{"compound": "La3WO6(BO3)", "space_group": "P63", "lab value": "volume 13.25 Å³/atom (diffraction)", "method": "DFT-HSE06", "volume [Å³ per atom]": 13.6}
{"compound": "ordered Mg0.75Zn0.25Te", "space_group": "I-42m", "method": "DFT-HSE06", "volume [Å³ per atom]": 32.6}
{"compound": "Zn3In2S6", "space_group": "P3m1", "lab value": "volume 22.29 Å³/atom (diffraction)", "method": "r2SCAN+rVV10", "volume [Å³ per atom]": 21.3}
{"compound": "ZnSeO3", "space_group": "Pnma", "lab value": "ZnSeO3 (Pbca): volume 13.40 Å³/atom (diffraction)", "method": "DFT-r2SCAN", "volume [Å³ per atom]": 11.5}
{"compound": "Sb3Te2S", "space_group": "P-3m1", "method": "r2SCAN+rVV10", "volume [Å³ per atom]": 30.3}
{"compound": "GdPt2Ga2", "space_group": "P4/nmm", "method": "DFT-r2SCAN", "volume [Å³ per atom]": 18.4}
{"compound": "La2CdGe3", "space_group": "Pnma", "method": "DFT-PBEsol", "volume [Å³ per atom]": 24.2}
{"compound": "RbSmS2", "space_group": "R-3m", "lab value": "volume 28.34 Å³/atom (293 K, diffraction)", "method": "DFT-r2SCAN", "volume [Å³ per atom]": 28.7}
{"compound": "Al2Te5", "space_group": "C2/m", "method": "rev-vdW-DF2", "volume [Å³ per atom]": 32.1}
{"compound": "KPr3Te4", "space_group": "P63/mmc", "method": "r2SCAN+rVV10", "volume [Å³ per atom]": 35.0}
{"compound": "Mg2TiIn4", "space_group": "Cmmm", "method": "DFT-r2SCAN", "volume [Å³ per atom]": 22.0}
{"compound": "ZnIn2GeP4", "space_group": "I-42m", "method": "r2SCAN+rVV10", "volume [Å³ per atom]": 22.5}
{"compound": "tetragonal SrBi4Ti4O15", "method": "DFT-HSE06", "volume [Å³ per atom]": 12.3}
{"compound": "rankinite (Ca3Si2O7)", "lab value": "volume 13.51 Å³/atom (diffraction)", "method": "DFT-r2SCAN", "volume [Å³ per atom]": 13.4}
{"compound": "In4GeS4", "space_group": "Pa-3", "lab value": "volume 24.75 Å³/atom (diffraction)", "method": "DFT-r2SCAN", "volume [Å³ per atom]": 25.9}
{"compound": "SmScSe3", "space_group": "Cmcm", "method": "DFT-HSE06", "volume [Å³ per atom]": 24.1}
{"compound": "Au3Cd7", "space_group": "C2/m", "system": "spin-restricted", "method": "DFT-r2SCAN", "volume [Å³ per atom]": 19.9}
{"compound": "LuCuS2", "space_group": "P63/mmc", "lab value": "LuCuS2 (Pnma): volume 20.06 Å³/atom (diffraction)", "method": "DFT-r2SCAN", "volume [Å³ per atom]": 23.9}
{"compound": "BaCdOS", "space_group": "Cmcm", "method": "DFT-HSE06", "volume [Å³ per atom]": 21.8}
{"compound": "ScPdGa", "space_group": "Pnma", "method": "DFT-r2SCAN", "volume [Å³ per atom]": 17.2}
{"compound": "Sc4As2O9", "space_group": "P1", "method": "r2SCANh", "volume [Å³ per atom]": 14.1}
{"compound": "LaAuAl3", "space_group": "I4mm", "method": "DFT-r2SCAN", "volume [Å³ per atom]": 20.9}
{"compound": "Ti3Se", "space_group": "Cmcm", "method": "DFT-r2SCAN", "volume [Å³ per atom]": 16.3}
{"compound": "Th4BS3", "space_group": "Cmmm", "method": "DFT-r2SCAN", "volume [Å³ per atom]": 23.4}
{"compound": "SrPd4Ga6", "space_group": "P-6m2", "method": "DFT-r2SCAN", "volume [Å³ per atom]": 17.4}
{"compound": "ScPdCu4", "space_group": "F-43m", "method": "DFT-r2SCAN", "volume [Å³ per atom]": 13.4}
{"compound": "Ag2CdZn3In2S8", "space_group": "P1", "method": "DFT-r2SCAN", "volume [Å³ per atom]": 22.7}
{"compound": "Na2ZnSiTe4", "space_group": "I-4", "method": "DFT-r2SCAN", "volume [Å³ per atom]": 32.8}
{"compound": "SrGa2Te4", "space_group": "I-4", "lab value": "SrGa2Te4 (Cccm): volume 32.54 Å³/atom (diffraction)", "method": "DFT-HSE06", "volume [Å³ per atom]": 35.3}
{"compound": "Sc2Hf3N4", "space_group": "C2/m", "method": "DFT-r2SCAN", "volume [Å³ per atom]": 12.8}
{"compound": "ZrTa3C4", "space_group": "I4/mmm", "method": "DFT-r2SCAN", "volume [Å³ per atom]": 11.5}
{"compound": "Bi2Si3O9", "space_group": "P63/m", "method": "DFT-HSE06", "volume [Å³ per atom]": 14.1}